DFT results

Measurements on UCu2Si2 (I4/mmm) find a band gap of 0 eV (a metal, no gap).
Q: What does rVV10 give for UCu2Si2 [I4/mmm]?
A: The computed bandgap is 0.00 eV.

Task: estimate the DFT (LDA) result for Zr2Ir2Al3Ga [Cm] (+3% biaxial strain in the (010) plane).
Answer: computed bandgap 0.00 eV

Task: estimate the DFT-r2SCAN result for Au2In [Pnma].
Answer: computed bandgap 0.00 eV

Task: estimate the MVS result for Ga2HgSe2Te2 [P1].
Answer: computed bandgap 2.08 eV

Q: What does HSEsol give for Bi2Sr3 [R-3c]?
A: The computed bandgap is 1.03 eV.

Q: What does PBEsol+DMFT give for FeMn [Pm-3m]?
A: The computed bandgap is 0.00 eV.

Q: What does M08-SO give for CH4N2Se [P4/nmm] (external pressure of 2 GPa)?
A: The computed bandgap is 6.81 eV.

Q: What does HISS+SOC give for Ga2Ni3Sc [P63/mmc] (uniaxially strained by -3% along [0001], zero transverse strain)?
A: The computed bandgap is 0.00 eV.

Q: What does DFT-HSE06 give for Bi2Hf6Sn [P-62m] (-3% [0001] uniaxial strain)?
A: The computed bandgap is 0.00 eV.

In experiments on Br3CsCu (orthorhombic, face-sharing octahedral dimers, C2221), the band gap is 1.8 eV (powder, 300 K, diffuse reflectance UV-Vis).
Task: estimate the DFT-HSE06 result for Br3CsCu [I4/mmm].
Answer: computed bandgap 0.52 eV

Q: What does DFT-HSE06 give for CdGeRb2 [Cmcm]?
A: The computed bandgap is 0.56 eV.

Task: estimate the r2SCAN+rVV10 result for Cr3MnSe8 [R-3m] (-3% biaxial strain in the (0001) plane).
Answer: computed bandgap 0.00 eV

Q: What does PBEsol+SOC give for AgCoCuPt [Pmm2] (constrained to the CoNiAgCu lattice)?
A: The computed bandgap is 0.00 eV.

Q: What does DFT-HSE06 give for Sc2SeTe2 [R3m] (under biaxial strain of +2.4% in the (0001) plane)?
A: The computed bandgap is 1.22 eV.

Task: estimate the DFT-HSE06 result for Ac2HfN2O2 [I4/mmm].
Answer: computed bandgap 2.22 eV

Task: estimate the BEEF-vdW result for AlAsMgSe [R3m].
Answer: computed bandgap 1.75 eV

Q: What does r2SCAN0 give for CrLiS2 [P-3m1] (remark: not the ground state)?
A: The computed bandgap is 3.19 eV.

Task: estimate the DFT-r2SCAN result for BaPd2S4 [P21/m] (under biaxial strain of -0.8% in the (001) plane).
Answer: computed bandgap 1.05 eV

Task: estimate the mBEEF result for Co3Ni [P63/mmc] (external pressure of 8 GPa).
Answer: computed bandgap 0.00 eV

Q: What does PBEsol+DMFT give for ScFe2CoC [P4/mmm]?
A: The computed bandgap is 0.00 eV.

Task: estimate the HISS result for CoZr4N5 [I4/m] (spins alternating (101) planes).
Answer: computed bandgap 0.00 eV

Q: What does DFT-PBEsol give for MgHF [Pmn21]?
A: The computed bandgap is 4.50 eV.

Q: What does DFT-HSE06 give for AsIn4P3Sr4 [Pm]?
A: The computed bandgap is 0.00 eV.

Task: estimate the DFT-PBEsol result for Al2AsGa2N3 [P3m1] (-1.2% [0001] uniaxial strain).
Answer: computed bandgap 0.00 eV

Q: What does DFT-PBEsol give for HfN8Sn5 [R-3m]?
A: The computed bandgap is 0.76 eV.

Task: estimate the DFT-HSE06 result for CuSbSr [P4/nmm] (constrained to the SrCuBi lattice).
Answer: computed bandgap 0.00 eV

Task: estimate the MS-PBEl result for La3Mn2N3P2 [I4/mmm].
Answer: computed bandgap 0.00 eV

Q: What does DFT-HSE06 give for Mn3Al2B2 [Cmmm] (no spin)?
A: The computed bandgap is 0.00 eV.

Q: What does vdW-DF-C09 give for AsIn6N4P [P3m1] (external pressure of 6 GPa)?
A: The computed bandgap is 0.00 eV.

Q: What does TASK give for AsBrTe [P3m1]?
A: The computed bandgap is 1.56 eV.

Q: What does DFT-r2SCAN give for AsGaInSb [Cm] (external pressure of 1 GPa)?
A: The computed bandgap is 0.00 eV.

Task: estimate the DFT-HSE06 result for BaCa3Cu2Ni6 [R3m].
Answer: computed bandgap 0.00 eV